With PBEsol, we obtain for a PrTlTe2(11-20) slab in R-3m, no. 166 (film thickness 4.5 Å) a largest local spin magnetic moment μ_spin of 2.081 μ_B. Calculations on Ta replacing Cu in Cu2Al3 in P-3m1, no. 164 (1 in every 18 substituted) with r2SCAN yield an a-axis length of 4.144 Å, a c-axis lattice parameter of 5.023 Å, a doped-site bond distance d_avg, averaged over the 11 nearest neighbours of 2.658 Å and a relative variation of the volume per atom of 2.723 %. Calculations on a double perovskite CaHe2ZrF6(110) slab (film thickness 6.0 Å) with HSE06 yield a surface formation energy of 0.46 J m⁻². With PBEsol, we obtain for a (100)-oriented film of LaCoNiAs2 (thickness ≈ 8 Å, Nd substituted for the outermost La) an average nearest-neighbor distance ⟨dNN⟩ of 2.408 Å, a height difference Δz between the highest and lowest atoms of 6.627 Å and a substituent–host nearest-neighbor distance in the film of 2.995 Å. Calculations on Y9Sn3PTe5 in C2, no. 5 (far configuration) with r²SCAN+SOC yield a density of states within about 0.4 eV of the Fermi energy of 0.264 states/eV per atom. With r2SCAN, we obtain for perovskite KFeF3 a degree of spin polarisation around EF of -100 % and a largest local spin magnetic moment μ_spin of 3.598 μ_B. In experiments on it, the ordered moment is 4.42 μB (for Fe). Calculations on a neutral Al-on-As antisite (site 1 of 4) in Ga5AlAs4Sb2 in Pmm2, no. 25 (24 atoms per supercell) with r2SCAN yield an average outward movement of the atoms coordinating the defect site of 0.030 Å and a maximum host-atom displacement of 0.060 Å. With r2SCAN, we obtain for RaS2 in C2/c, no. 15 (remark: doubtful: it includes the strain energy of another functional's geometry) a formation energy from the elements of -1.58 eV/atom. With EAM (force field), we obtain for NiPdAl2Pb2 in P-4m2, no. 115 a volume per atom of 22.7 A^3/atom. Calculations on a ZrNi2Sn(10-10) slab in P6_3/mmc, no. 194 (film thickness 11.0 Å) with r2SCAN yield a surface formation energy of 2.24 J m⁻². Calculations on Li replacing Cd in chalcopyrite CdGeAs2 (1 in every 8 substituted) with WC (remark: doubtful: it includes the strain energy of another functional's geometry) yield a ΔE_sub of -0.15 eV. With BEEF-vdW, we obtain for neutral O at an interstitial site in RhCu4 in I4/m, no. 87 (Rh-rich environment, 30 atoms per supercell) (remark: doubtful: it includes the strain energy of another functional's geometry) an E_form of 1.14 eV. With PET-OMat-S (machine-learned potential), we obtain for a neutral In vacancy (site 2 of 3) in In3Al2P5 in Cm, no. 8 (30-site supercell, all Δμ = 0 relative to the elemental phases) an E_form of 4.27 eV. With HSE06, we obtain for a neutral In vacancy (site 2 of 2) in In2GaAl3N6 in Pm, no. 6 (24 atoms per supercell) (remark: doubtful) a calculated width of the largest electronic gap close to EF of 0.757 eV. Calculations on the (0001) surface of Mg2PtSn in P63/mmc (12.6 Å film) with AM05 yield a surface formation energy of 1.09 J m⁻². With SevenNet-0 (machine-learned potential), we obtain for VMn2Al5 in I4/mmm (remark: doubtful: it relaxed to a cell whose proportions differ from the given one's by over 8%; without LO-TO splitting) a highest optical phonon frequency at Γ of 307 cm⁻¹. With DD-r²SCANH+SOC, we obtain for CaMnReO8 in Cm a calculated energy gap of 5.00 eV. Calculations on Mn2Co4PbSb in P4/mmm, no. 123 with SevenNet-0 (machine-learned potential) yield a volume per atom of 13.8 A^3/atom. With LDA, we obtain for BaSr2CaSb2O in I4mm, no. 107 a hole effective mass (harmonic mean over directions) of 0.212 m₀, a GH of 24.86 GPa, a Young's modulus (Voigt–Reuss–Hill average) of 62.37 GPa, a c11 of 90.81 GPa, a c12 of 24.79 GPa and a c13 of 25.46 GPa. Calculations on Sc10FeRu in P-1 with LDA (remark: doubtful: it includes the strain energy of another functional's geometry) yield a formation energy from the elements of -0.12 eV/atom. With LDA, we obtain for the (010) surface of Ag2CuAl2 in Imm2 (5.6 Å film) a density of states within about 0.2 eV of the Fermi energy of 0.444 states/eV per atom. Calculations on Mg3Y2Cu in P63/mmc with SevenNet-0 (machine-learned potential) yield a c44 of 16.10 GPa, a ν (Hill average) of 0.361, an aggregate compressional wave velocity VP of 4.178 km s⁻¹, a polycrystalline shear wave velocity of 1.948 km s⁻¹ and a Debye temperature from elastic constants of 228.4 K. With r²SCAN-L, we obtain for a neutral Se vacancy (3-fold site) in Ba2Ag2Se3 in P-1, no. 2 (28 atoms per supercell) a calculated width of the largest electronic gap close to EF of 1.532 eV and a calculated HOMO-LUMO gap of 1.532 eV. Calculations on Pt replacing Ni in Mg5Ni in P-62m, no. 189 (1 in every 6 substituted) with PBEsol+SOC yield a density of states within about 0.4 eV of the Fermi energy of 0.427 states/eV per atom. With LDA, we obtain for Sn3PbSe2Te2 in Fmm2, no. 42 (remark: doubtful: it includes the strain energy of another functional's geometry) a ΔE_mix vs. Pmm2 Pb2SeTe and Pmm2 Sn2SeTe of 6.771 meV atom⁻¹. With HSE06, we obtain for Y replacing Ba (site 1 of 2) in Ba3ScIr2O9 in P-3m1, no. 164 (1 in every 6 substituted) (remark: doubtful) a net magnetic moment of the simulation cell (spin only) of 3 μ_B and a largest local spin magnetic moment μ_spin of 1.029 μ_B. With MACE-MPA-0 (machine-learned potential), we obtain for Al replacing Cd (site 2 of 4) in Mg2Cd4S5Se in Cm, no. 8 (1 in every 12 substituted) a ΔE_sub of -0.53 eV. Calculations on Te replacing Cl (site 2 of 3) in TcCl3 in R-3m, no. 166 (1 in every 18 substituted) with SCAN yield a calculated HOMO-LUMO gap of 0.072 eV. With TM, we obtain for a neutral Rh-on-Si antisite in MgRhSi2 in Cmcm, no. 63 (32 atoms per supercell) a density of states within about 0.4 eV of the Fermi energy of 0.326 states/eV per atom. Calculations on a neutral Nb vacancy in Nb2RhAl3 in P63/mmc (36-atom cell) with r²SCAN+SOC yield a density of states within about 0.4 eV of the Fermi energy of 0.570 states/eV per atom. Calculations on Te replacing Sb (site 2 of 2) in Zn3Sb2 in P-1, no. 2 (1 in every 12 substituted) with HSE06 yield a density of states within about 0.4 eV of the Fermi energy of 0.137 states/eV per atom. Calculations on V4CoOs3 in Im-3m, no. 229 with PBEsol yield a density of states within about 0.4 eV of the Fermi energy of 1.159 states/eV per atom, a degree of spin polarisation around EF of 5.35 %, a GH of 112.6 GPa, a Young's modulus (Voigt–Reuss–Hill average) of 299.3 GPa, a largest local spin magnetic moment μ_spin of 1.402 μ_B and a magneto-crystalline anisotropy energy per atom (positive values indicate an easy axis) of 0.000 meV atom⁻¹.